First-principles data

KLuO2 in R-3m; MACE-MPA-0 (machine-learned potential); volume 15.6 Å³/atom
Au2Sn3Pb in Pn-3m; HISS; volume 25.7 Å³/atom
AlYAu2 in Fm-3m, no. 225; WC; volume 19.2 Å³/atom
LuYTl6 in P4/mmm, no. 123; PET-OMAD-S (machine-learned potential); volume 25.4 Å³/atom
Y6Ga2N in Fm-3m; r2SCAN; volume 24.0 Å³/atom
MnB4 in Immm, +1.2% biaxial strain in the (100) plane; r2SCAN; volume 7.4 Å³/atom [experiment: unstrained MnB4 (C2/m): volume 7.33 Å³/atom (diffraction)]
GaVO4 in C2/m; PET-OMat-S (machine-learned potential); volume 11.9 Å³/atom
Nb in Im-3m, -2% uniaxial strain along [001]; LAK; volume 18.9 Å³/atom [experiment: unstrained Nb (Im-3m): volume 18.07 Å³/atom (diffraction)]
YNiSb in F-43m, -0.8% biaxial strain in the (001) plane; SCAN; volume 20.5 Å³/atom [experiment: unstrained YNiSb (F-43m): volume 20.96 Å³/atom (diffraction)]
SiTe2 in Pa-3; BEEF-vdW; volume 27.3 Å³/atom
Ba2CaF6 in I4/mmm; r2SCAN; volume 16.8 Å³/atom
MgGaF5 in P-1, no. 2; AM05; volume 12.4 Å³/atom
Ta3Co2Mo4 in P-3m1, no. 164; r2SCAN; volume 15.5 Å³/atom
Sr2PtCoSi2 in P-4m2, no. 115, +1.6% (001) biaxial strain; MACE-MPA-0 (machine-learned potential) (remark: doubtful: it relaxed to a cell whose proportions differ from the given one's by over 8%); volume 23.5 Å³/atom
ZrSi3 in Pm-3m; PBEsol; volume 15.4 Å³/atom
Pb2SnSi3C6 in P1; r2SCAN+rVV10+SOC; volume 13.9 Å³/atom
SrSO in Imm2, no. 44; MACE-MPA-0 (machine-learned potential) (remark: doubtful: it relaxed to a cell whose proportions differ from the given one's by over 8%); volume 21.9 Å³/atom
zincblende BeS in F-43m, no. 216; PBEsol; volume 14.1 Å³/atom
HfTi5C4 in P3m1, no. 156, at 4 GPa; PBEsol; volume 12.2 Å³/atom
Zr3GaN in Cmcm, no. 63; PET-OMAD-S (machine-learned potential); volume 16.7 Å³/atom
Zn7HgSe7Te in P3m1, -1% uniaxial strain along [0001]; Stillinger-Weber (force field); volume 24.0 Å³/atom
PbSbSe2I in C2/m, no. 12, at 4.5 GPa; PBEsol; volume 28.3 Å³/atom
Cd4S3Te in Cmmm, no. 65; PET-MAD-S 1.6 (machine-learned potential); volume 22.1 Å³/atom
C5H8N4O4 in Cc; HSE06+D3(BJ); volume 9.3 Å³/atom [experiment: volume 9.56 Å³/atom (293 K, diffraction)]
K4Na5Fe3F18 in P-3m1, no. 164; PBE+U; volume 15.5 Å³/atom
tetragonal perovskite SnTiO3; AM05; volume 13.1 Å³/atom
GdPdSn2 in P4/nmm, no. 129; PET-OMat-S (machine-learned potential); volume 23.8 Å³/atom
Li2MnSnSe4 in I-4, no. 82, +1.5% (110) biaxial strain; PET-OMat-S (machine-learned potential); volume 26.5 Å³/atom
CaLiBi in P63/mmc; r2SCAN+SOC; volume 26.1 Å³/atom
C8H8O2Te2 in P-1, no. 2; rVV10; volume 11.5 Å³/atom
Zr2Pt3S5Se5 in P3m1; rev-vdW-DF2; volume 21.1 Å³/atom
Ag3CuTl4Te8 in P-4, no. 81; PET-OMat-S+D3(BJ) (machine-learned potential); volume 33.7 Å³/atom